Computed values

Within r2SCAN+D3(BJ), ordered Ge0.5Sn0.5STe in P-3m1, #164 (in the unit cell of HfSnS2Te2) is found to have a reflectance at 589 nm of 33.76 %, a refractive index at 589 nm of 2.847, an extinction coefficient at 589 nm of 1.546, a refractive index at 193 nm of 1.260 and an extinction coefficient at 193 nm of 2.261. Within r²SCAN, ordered In0.8Ga0.2Sb0.4As0.6 in Cm, #8 (-1% isotropic strain within the (100) plane) is found to have an energy relative to the unstrained cell of 2.066 meV/atom and a mean in-plane stress, positive in tension of -1.089 GPa. BiCsS2 in R3m, #160 (in the unit cell of CsBiSe2) was studied in B3PW91, where its calculated band gap equals 2.0 eV. Experiment gives unstrained BiCsS2 (γ) a band gap of 1.1 eV. Within r²SCAN, Cu2Ni5V in I4/mmm, #139 is found to have a volume of 11 Å³ per atom. Within GGA-PBEsol, Al6CoNiRh4 in C2/m, #12 is found to have an elastic Debye temperature of 456.2 K. Pd3V in P6_3/mmc, #194 (+0.75% isotropic strain within the (0001) plane) was studied in rVV10, where its net moment equals 0.3 μB per atom. Al2C3Cr2 in C2/m, #12 was studied in GGA-PBEsol, where its volume equals 10 Å³ per atom. Within r²SCAN, MoPd12 in Im-3, #204 is found to have a volume of 15 Å³ per atom. Within HSE, Cu2ZnGa2S5 in Cm (on the lattice of Cu2ZnIn2S5) is found to have a calculated band gap of 1.3 eV. Within r²SCAN, FePd3 in P4/mmm is found to have a calculated band gap of 0.0 eV. Experimentally, FePd3 (Pm-3m) has a band gap of 0 eV (a metal, no gap). Within r²SCAN, In4PdPt3 in Im-3m, #229 (+0.75% [110] uniaxial strain) is found to have a volume of 18 Å³ per atom. Within r²SCAN, Ag6CaGe2 in P4/mmm, #123 (-2% isotropic strain within the (001) plane) (remark: doubtful) is found to have an energy relative to the unstrained cell of 4.213 meV/atom. Within SCAN, Ni3Si in Pm-3m (+3.6% shear strain between [110] and [001]) is found to have a density of states within about 0.2 eV of the Fermi level of 0.533 states/eV per atom, a mean Fermi velocity of 1.596 10⁵ m/s, an energy relative to the unstrained cell of 6.821 meV/atom and a shear stress of 5.918 GPa. Within HSE03, Cr2MnMoO8 in Cm, #8 is found to have a net moment of 0.8 μB per atom. WCo2Ni in P4/mmm (+2.4% uniaxial strain along [001]) was studied in GGA-PBEsol (remark: doubtful: the average over energy may be far from the value at the Fermi level itself, and can even change the other way), where its density of states within about 0.2 eV of the Fermi level equals 0.550 states/eV per atom. S3Se2TeTi3 in P3m1, #156 was studied in r2SCAN+rVV10 (remark: doubtful: it includes the strain energy of another functional's geometry), where its energy of formation equals -1.4 eV per atom. Po in R-3m was studied in HSE, where its calculated band gap equals 0.0 eV. Experimentally, it has a band gap of 0 eV (β, simple rhombohedral, metallic, no gap). SeSn3Te2 in I4/mmm, #139 (pressurized to 4 GPa) was studied in GGA-PBEsol, where its volume equals 28 Å³ per atom. Within LAK, Ta4VW in P4mm (remark: doubtful: it includes the strain energy of another functional's geometry) is found to have an energy relative to the Pmmm order of 1.995 meV/atom. LiLuRhSb in F-43m, #216 was studied in BLYP (remark: doubtful: the gap is so narrow that the bands may be crossed or inverted), where its calculated smallest direct gap equals 0.153 eV. Within r²SCAN, CrRhPd6 in P4/mmm (-3% biaxial strain in the (110) plane, other dimensions held) (remark: doubtful) is found to have a net moment of 0.0 μB per atom. Cr3S4 in R-3, #148 was studied in PBEsol+DMFT, where its largest lasting moment of a d shell in the paramagnet equals 0.391 μB, its largest instantaneous moment of a d shell equals 2.009 μB and its mass enhancement of the quasiparticles equals 1.340. Within HSE06+D3(BJ), HgI in F-43m, #216 (pressurized to 0.5 GPa) is found to have a calculated band gap of 0.0 eV. Experimentally, HgI (I4/mmm) has a band gap of 2.37 eV (at 300 K, by optical absorption, on a single crystal). Mn2HgS2Te in I-4m2 was studied in r²SCAN (remark: not the ground state), where its largest spin moment on one atom equals 4.335 μB.